Calculated properties

formula	space group	case	experimental value	theory	result
CoNi₃Ge₂Si₂	Pm	-1.5% biaxial strain in the (001) plane	-	GGA-PBE	cell length a 5.231 Å; lattice parameter b 3.265 Å; unit-cell parameter c 5.924 Å; D_calc 7.162 g/cm3; average nearest-neighbour interatomic distance 2.303 Å; shortest center-to-vertex distance in the Ge coordination polyhedron 2.318 Å
TaNbW₂	P2/m	-2% uniaxial strain along [100]	-	GGA-PBEsol	cell length a 2.724 Å; lattice parameter b 4.565 Å; unit-cell parameter c 5.340 Å; D_calc 16.28 g/cm3; average nearest-neighbour interatomic distance 2.724 Å; shortest center-to-vertex distance in the Ta coordination polyhedron 2.724 Å
YSc2N3	Cmcm	-	-	GGA-PBE	cell length a 4.671 Å; lattice parameter b 13.91 Å; unit-cell parameter c 4.671 Å; D_calc 4.832 g/cm3; average nearest-neighbour interatomic distance 2.252 Å
Ge₅SiN₈	R3̄m	-3% biaxial strain in the (0001) plane	-	GGA-PBE	cell length a 5.642 Å; unit-cell parameter c 14.36 Å; D_calc 6.335 g/cm3; average nearest-neighbour interatomic distance 1.889 Å; shortest center-to-vertex distance in the N coordination polyhedron 1.867 Å; longest center-to-vertex distance in the N coordination polyhedron 1.984 Å
CdGe2SiTe5	P3m1	-0.8% biaxial strain in the (0001) plane	-	rev-vdW-DF2	cell length a 4.101 Å; unit-cell parameter c 16.71 Å; D_calc 6.303 g/cm3; average nearest-neighbour interatomic distance 2.877 Å; shortest center-to-vertex distance in the Si coordination polyhedron 2.771 Å; longest center-to-vertex distance in the Si coordination polyhedron 3.010 Å
Mg₄As₂O₉	P3̄	at 6 GPa	-	GGA-PBE	cell length a 5.020 Å; unit-cell parameter c 13.44 Å; D_calc 4.427 g/cm3; average nearest-neighbour interatomic distance 1.879 Å; shortest center-to-vertex distance in the As coordination polyhedron 1.770 Å; longest center-to-vertex distance in the As coordination polyhedron 1.934 Å
YPd₃Ge	P4mm	+2% biaxial strain in the (001) plane	-	GGA-PBEsol	cell length a 4.075 Å; unit-cell parameter c 5.454 Å; D_calc 8.817 g/cm3; average nearest-neighbour interatomic distance 2.509 Å; shortest center-to-vertex distance in the Y coordination polyhedron 2.985 Å; longest center-to-vertex distance in the Y coordination polyhedron 3.547 Å
Fe₂CoNi	P4/mmm	-	-	LDA	cell length a 2.414 Å; unit-cell parameter c 6.888 Å; D_calc 9.489 g/cm3; average nearest-neighbour interatomic distance 2.404 Å; shortest center-to-vertex distance in the Co coordination polyhedron 2.400 Å; longest center-to-vertex distance in the Co coordination polyhedron 2.414 Å
Y₃TaO₇	Cmcm	+1% biaxial strain in the (001) plane	-	GGA-PBE	cell length a 7.529 Å; lattice parameter b 10.65 Å; unit-cell parameter c 7.460 Å; D_calc 6.213 g/cm3; average nearest-neighbour interatomic distance 2.112 Å; shortest center-to-vertex distance in the Y coordination polyhedron 2.214 Å
ZrTiPb2	Pmma	+3% uniaxial strain along [100]	-	LDA	cell length a 8.511 Å; lattice parameter b 4.041 Å; unit-cell parameter c 4.998 Å; D_calc 10.69 g/cm3; average nearest-neighbour interatomic distance 2.936 Å; shortest center-to-vertex distance in the Ti coordination polyhedron 2.936 Å
CaCoO₂	P4/mmm	-	-	GGA-PBE	cell length a 3.803 Å; unit-cell parameter c 3.243 Å; D_calc 4.638 g/cm3; average nearest-neighbour interatomic distance 2.051 Å; shortest center-to-vertex distance in the O coordination polyhedron 1.901 Å; longest center-to-vertex distance in the O coordination polyhedron 1.901 Å
Ag₂TaNbO₆	R3	+2% biaxial strain in the (0001) plane	-	GGA-PBEsol	cell length a 5.585 Å; unit-cell parameter c 13.53 Å; D_calc 7.982 g/cm3; average nearest-neighbour interatomic distance 2.032 Å; shortest center-to-vertex distance in the Ta coordination polyhedron 1.937 Å; longest center-to-vertex distance in the Ta coordination polyhedron 2.074 Å
MgHgS₂	P4̄m2	-	-	GGA-PBEsol	cell length a 4.113 Å; unit-cell parameter c 5.653 Å; D_calc 5.018 g/cm3; average nearest-neighbour interatomic distance 2.472 Å; shortest center-to-vertex distance in the Mg coordination polyhedron 2.447 Å; longest center-to-vertex distance in the Mg coordination polyhedron 2.447 Å
Ag5PS4Cl2	Amm2	+2% uniaxial strain along [001]	Ag5PS4Cl2 (Amm2): a = 7.409, b = 11.143, c = 6.258 Å (diffraction, on the paper's own axes)	GGA-PBEsol	cell length a 7.251 Å; lattice parameter b 11.03 Å; unit-cell parameter c 6.191 Å; D_calc 5.161 g/cm3; average nearest-neighbour interatomic distance 2.319 Å; shortest center-to-vertex distance in the Ag coordination polyhedron 2.457 Å
MgW	Cmmm	+1.5% biaxial strain in the (001) plane	-	GGA-PBEsol	cell length a 3.394 Å; lattice parameter b 4.296 Å; unit-cell parameter c 4.668 Å; D_calc 10.16 g/cm3; average nearest-neighbour interatomic distance 2.738 Å; shortest center-to-vertex distance in the Mg coordination polyhedron 2.738 Å
Hg₂SeTe	P4̄m2	-1.5% uniaxial strain along [001]	-	GGA-PBE	cell length a 4.603 Å; unit-cell parameter c 6.341 Å; D_calc 7.511 g/cm3; average nearest-neighbour interatomic distance 2.770 Å; shortest center-to-vertex distance in the Hg coordination polyhedron 2.744 Å; longest center-to-vertex distance in the Hg coordination polyhedron 2.847 Å
Nd₂NiO₄	I4/mmm	+2% biaxial strain in the (110) plane	unstrained Nd2NiO4 (K2MgF4 type, I4/mmm): a = 3.81, c = 12.31 Å	GGA-PBEsol	cell length a 3.846 Å; unit-cell parameter c 12.10 Å; D_calc 7.633 g/cm3; average nearest-neighbour interatomic distance 2.137 Å; shortest center-to-vertex distance in the Ni coordination polyhedron 1.923 Å; longest center-to-vertex distance in the Ni coordination polyhedron 1.923 Å
Ta2O5	Cmmm	-3% uniaxial strain along [100]	unstrained Ta2O5 (α, orthorhombic (low)): density 8.3 g/cm³	GGA-PBE	cell length a 3.755 Å; lattice parameter b 13.38 Å; unit-cell parameter c 3.896 Å; D_calc 7.499 g/cm3; average nearest-neighbour interatomic distance 1.940 Å; shortest center-to-vertex distance in the O coordination polyhedron 1.915 Å
ZrGeSi₂O₈	C2/m	+2.4% biaxial strain in the (001) plane	-	r²SCAN	cell length a 8.982 Å; lattice parameter b 5.946 Å; unit-cell parameter c 4.323 Å; D_calc 5.010 g/cm3; average nearest-neighbour interatomic distance 1.837 Å; shortest center-to-vertex distance in the Ge coordination polyhedron 1.892 Å
In3NAsSb	P3m1	at 1 GPa	-	GGA-PBEsol	cell length a 4.078 Å; unit-cell parameter c 20.79 Å; D_calc 6.156 g/cm3; average nearest-neighbour interatomic distance 2.436 Å; shortest center-to-vertex distance in the As coordination polyhedron 2.553 Å; longest center-to-vertex distance in the As coordination polyhedron 2.595 Å
TaW2	Fmmm	-2% uniaxial strain along [100]	-	GGA-PBEsol	cell length a 3.121 Å; lattice parameter b 4.565 Å; unit-cell parameter c 13.58 Å; D_calc 18.84 g/cm3; average nearest-neighbour interatomic distance 2.720 Å; shortest center-to-vertex distance in the Ta coordination polyhedron 2.765 Å
PbBiSbTe4	I-4m2	at 1 GPa	-	r²SCAN	cell length a 6.250 Å; unit-cell parameter c 12.56 Å; D_calc 7.094 g/cm3; average nearest-neighbour interatomic distance 3.092 Å; shortest center-to-vertex distance in the Te coordination polyhedron 3.083 Å; longest center-to-vertex distance in the Te coordination polyhedron 3.191 Å
TiPtSi₂	Pm	+3% uniaxial strain along [100]	-	GGA-PBEsol	cell length a 5.760 Å; lattice parameter b 3.268 Å; unit-cell parameter c 12.92 Å; D_calc 8.168 g/cm3; average nearest-neighbour interatomic distance 2.498 Å; shortest center-to-vertex distance in the Ti coordination polyhedron 2.529 Å
Sn₂FeNbO₆	P4/mmm	at 1.5 GPa	-	GGA-PBEsol	cell length a 3.922 Å; unit-cell parameter c 7.753 Å; D_calc 6.715 g/cm3; average nearest-neighbour interatomic distance 2.064 Å; shortest center-to-vertex distance in the Fe coordination polyhedron 1.901 Å; longest center-to-vertex distance in the Fe coordination polyhedron 1.961 Å
Sc₂ZnSiO₆	P6̄m2	-	-	GGA-PBEsol	cell length a 3.293 Å; unit-cell parameter c 11.58 Å; D_calc 4.266 g/cm3; average nearest-neighbour interatomic distance 1.869 Å
Sr₃Zr₃In₂N₂	P4̄m2	+1.2% biaxial strain in the (001) plane	-	GGA-PBEsol	cell length a 4.832 Å; unit-cell parameter c 9.497 Å; D_calc 5.947 g/cm3; average nearest-neighbour interatomic distance 2.530 Å; shortest center-to-vertex distance in the In coordination polyhedron 3.224 Å; longest center-to-vertex distance in the In coordination polyhedron 3.559 Å
Tm2MnC2	P4/mbm	-	-	GGA-PBE	cell length a 6.308 Å; unit-cell parameter c 3.477 Å
NbZr₂O₆	Immm	-	-	GGA-PBE	cell length a 3.596 Å; lattice parameter b 5.063 Å; unit-cell parameter c 10.80 Å; D_calc 6.271 g/cm3; average nearest-neighbour interatomic distance 2.185 Å; shortest center-to-vertex distance in the O coordination polyhedron 2.178 Å
Ta3VO10	Pm	at 9 GPa	-	LDA	cell length a 6.294 Å; lattice parameter b 3.614 Å; unit-cell parameter c 7.418 Å; D_calc 7.485 g/cm3; average nearest-neighbour interatomic distance 1.848 Å; shortest center-to-vertex distance in the Ta coordination polyhedron 1.824 Å
O3-type sodium chromium disulfide	-	-1% biaxial strain in the (0001) plane	unstrained NaCrS2 (R-3m): a = 3.556, c = 19.365 Å (4 K, diffraction); unstrained NaCrS2 (caswellsilverite, R-3m): density 3.3 g/cm³ (calculated from cell, X-ray)	GGA-PBEsol	cell length a 3.501 Å; unit-cell parameter c 19.39 Å; D_calc 3.366 g/cm3; average nearest-neighbour interatomic distance 2.496 Å; shortest center-to-vertex distance in the Cr coordination polyhedron 2.391 Å; longest center-to-vertex distance in the Cr coordination polyhedron 2.391 Å
K2PbSnCl6	P4/mmm	-	-	GGA-PBE	cell length a 5.630 Å; unit-cell parameter c 11.25 Å; D_calc 2.872 g/cm3; average nearest-neighbour interatomic distance 3.022 Å
ScMn₂Sb₂	P3̄m1	-1.2% biaxial strain in the (0001) plane	-	GGA-PBEsol	cell length a 4.209 Å; unit-cell parameter c 6.799 Å; D_calc 6.342 g/cm3; average nearest-neighbour interatomic distance 2.649 Å; shortest center-to-vertex distance in the Sc coordination polyhedron 2.922 Å; longest center-to-vertex distance in the Sc coordination polyhedron 2.922 Å